DFT results

r2SCAN+D4 gives r-boron nitride (space group R3m) a theoretical Eg of 4.7 eV. Measurements on it find an optical gap of 5.95 eV (3-layer polytype, 8 K, micro-photoluminescence).
HSE06 hybrid DFT gives InAlSiS4 (space group I222) a theoretical Eg of 3.5 eV.